Computed values

Calculations on AgGaTeS in I212121 with DFT-r2SCAN yield a V/N of 25.7 A^3/atom.
With DFT-r2SCAN, we obtain for monoclinic SrAl2O4 a V/N of 13.7 A^3/atom. Experiment gives it a volume of 13.71 Å³/atom (diffraction).
With DFT-r2SCAN, we obtain for intermetallic Pd8Pt2Ga in C2/m, monoclinic a V/N of 14.8 A^3/atom.
Calculations on cadmium zinc manganese oxide (CdZnMn2O4) in I-4, tetragonal with r²SCAN+U yield a V/N of 13.6 A^3/atom.
Calculations on SnGe4Se5 in R3m, rhombohedral with r²SCAN+rVV10 yield a V/N of 23.8 A^3/atom.
Calculations on Ba5SrTe2O12 in P-1, triclinic with r²SCAN+rVV10 yield a V/N of 16.3 A^3/atom.
Calculations on Ba3SiO in I4/mcm, tetragonal with DFT-r2SCAN yield a V/N of 30.9 A^3/atom.
Calculations on lithium lutetium oxide (LiLuO2) in I4_1/amd, tetragonal with DFT-HSE06 yield a V/N of 12.0 A^3/atom.
Calculations on Si2(CN2)N2 in Aea2, orthorhombic with DFT-r2SCAN yield a V/N of 13.2 A^3/atom.
Calculations on nickel telluride (NiTe) in R-3m, rhombohedral with DFT-r2SCAN yield a V/N of 20.4 A^3/atom. In experiments on NiTe (P63/mmc), the volume is 18.45 Å³/atom (diffraction).
Calculations on intermetallic Ca3LaIn4 in R-3m, rhombohedral with DFT-r2SCAN yield a V/N of 29.1 A^3/atom.
Calculations on cesium barium phosphide (CsBaP) in Pnma, orthorhombic with DFT-r2SCAN yield a V/N of 39.0 A^3/atom.
With DFT-PBEsol, we obtain for Hf2ZrTcO in P4/mmm a V/N of 15.8 A^3/atom.
With DFT-r2SCAN, we obtain for Hf3W2Si3B in P6_3/mcm, hexagonal a V/N of 15.1 A^3/atom.
With DFT-r2SCAN, we obtain for Zn3AsS2 in Imm2 a V/N of 20.3 A^3/atom.
Calculations on Ac4AsS3 in R-3m with DFT-r2SCAN yield a V/N of 29.6 A^3/atom.
With DFT-r2SCAN, we obtain for intermetallic Ta2CoNi4 in C2/m, monoclinic a V/N of 12.4 A^3/atom.
Calculations on thulium niobium oxide (TmNbO4) in C2/c, monoclinic with DFT-r2SCAN yield a V/N of 11.8 A^3/atom.
With DFT-r2SCAN, we obtain for gadolinium titanium niobium oxide (Gd9Ti6NbO28) in P1, triclinic a V/N of 12.5 A^3/atom.
Calculations on CsBaCdGaTe4 in C2/c with DFT-HSE06 yield a V/N of 39.2 A^3/atom.
Calculations on CsKTi4V6O24 in R-3 with r²SCAN+U yield a V/N of 15.1 A^3/atom.
Calculations on NbMoSi4P8 in Pm, monoclinic with r²SCAN+D4 yield a V/N of 18.9 A^3/atom.
With r²SCAN+U, we obtain for Mn2GeO6 in P4_2/mnm, tetragonal a V/N of 9.3 A^3/atom.
With r²SCAN+rVV10, we obtain for beryllium tin phosphide (BeSnP2) in I-42d, tetragonal a V/N of 19.7 A^3/atom.
With DFT-r2SCAN, we obtain for lutetium tin selenide (Lu3SnSe2) in Immm, orthorhombic a V/N of 24.6 A^3/atom.
Calculations on BaAs2O6 in C2, monoclinic with r²SCAN+rVV10 yield a V/N of 14.5 A^3/atom.
With r²SCAN+rVV10, we obtain for BiAl2SbP2TeS8 in P1 a V/N of 28.6 A^3/atom.
Calculations on NH4F in P63mc with optB86b-vdW yield a V/N of 10.2 A^3/atom. In the lab, NH4F (P63mc) shows a volume of 10.17 Å³/atom (diffraction).
With DFT-r2SCAN, we obtain for intermetallic Li2La2Pr4Ga in I4/mmm, tetragonal a V/N of 31.6 A^3/atom.
With r²SCAN+rVV10, we obtain for aluminum antimonide (AlSb) a V/N of 29.2 A^3/atom. Experiment gives AlSb (F-43m) a volume of 28.86 Å³/atom (diffraction).
Calculations on sodium silver antimonide (NaAgSb2) in Pna2_1, orthorhombic with DFT-HSE06 yield a V/N of 28.1 A^3/atom.
With DFT-HSE06, we obtain for strontium palladium oxide (SrPd3O4) in Pm-3n, cubic a V/N of 12.3 A^3/atom. Experimentally, it has a volume of 12.36 Å³/atom (diffraction).